Simulation summary

Within PET-MAD-S 1.6 (machine-learned potential), monoclinic Al4Ag (space group C2/m) is found to have a volume of 16.2 Å3/atom.
monoclinic Bi3ScSe2Te4 (space group Pm) was studied in SevenNet-0+D3(BJ) (machine-learned potential), where its volume equals 30.5 Å3/atom.
orthorhombic AlMg4 (space group Immm) was studied in r2SCAN, where its volume equals 21.0 Å3/atom.
ReO3-type HfCaF6 was studied in PBEsol, where its volume equals 19.1 Å3/atom.
trigonal ordered TiMoS2.5Te1.5 (space group P3m1) (uniaxially strained by +2.25% along [1-100]) was studied in rVV10, where its volume equals 22.1 Å3/atom.
Within PET-OMat-S (machine-learned potential), trigonal Sn2Zr4CN (space group P-3m1) is found to have a volume of 17.8 Å3/atom.
Within PBEsol, monoclinic Sc3RbK2Se6 (space group Cm) is found to have a volume of 25.9 Å3/atom.
Within PET-OMat-S (machine-learned potential), Ag3Sn (space group P63/mmc) is found to have a volume of 19.5 Å3/atom. Experiment gives Ag3Sn (Pmmn) a volume of 18.49 Å³/atom (diffraction).
Within SevenNet-0 (machine-learned potential), tetragonal Al2La4O (space group I4/mmm) is found to have a volume of 28.9 Å3/atom.
HP-Bi2O3 was studied in HSE06, where its volume equals 16.3 Å3/atom. As measured, Bi2O3 (P-421c) has a volume of 16.88 Å³/atom (diffraction).
orthorhombic ordered Sc0.25Ga0.25Al0.5N (space group Cmmm) was studied in PET-OMat-S (machine-learned potential), where its volume equals 9.6 Å3/atom.
GaAl2P3 (space group P3m1) was studied in r2SCAN, where its volume equals 20.4 Å3/atom.
cubic GaAuNi2 (space group Fm-3m) was studied in r2SCAN, where its volume equals 13.0 Å3/atom.
Within WC, trigonal ZnCd2Te3 (space group P3m1) is found to have a volume of 32.1 Å3/atom.
Within PET-OMat-S (machine-learned potential), orthorhombic PtTa5 (space group Cmmm) is found to have a volume of 17.7 Å3/atom.
cubic ordered Ta0.5Nb0.5Co3 (space group Fm-3m) ((110) biaxial strain, ε = +2%) was studied in vdW-DF-cx, where its volume equals 11.9 Å3/atom.